First-principles data

[PBE] LaLuAl2O6 [R32, No. 155]: calculated smallest valence-to-conduction band gap at the same k-point = 4.957 eV
[PBEsol] MgZnO2 [R3m], -1.2% biaxial strain in the (0001) plane: calculated smallest valence-to-conduction band gap at the same k-point = 1.627 eV; vs lab value: MgZnO2 (alloy, P63mc): band gap 4.5 eV (film)
[r2SCAN] ordered PbZr0.5Hf0.5O3 [P4mm, No. 99]: calculated smallest valence-to-conduction band gap at the same k-point = 3.055 eV
[HSE06@PBE] CsRbI8 [Pc], -1% biaxial strain in the (001) plane: calculated smallest valence-to-conduction band gap at the same k-point = 2.662 eV
[HSE06@PBE] quartz (silicon(IV) oxide) [P3221, No. 154], +3.6% equibiaxial strain in (0001): calculated smallest valence-to-conduction band gap at the same k-point = 7.801 eV; vs lab value: unstrained SiO2 (P42/mnm): optical gap 8.75 eV (single crystal, 290 K, optical absorption threshold)
[HSE06@PBE] ordered Mg0.375Zn0.625O [Cm, No. 8]: calculated smallest valence-to-conduction band gap at the same k-point = 3.389 eV
[HSE06] SrSc2SnO6 [R32, No. 155]: calculated smallest valence-to-conduction band gap at the same k-point = 2.895 eV
[HSE06] MgZn3S3Te [P3m1], +3% uniaxial strain along [11-20]: calculated smallest valence-to-conduction band gap at the same k-point = 1.240 eV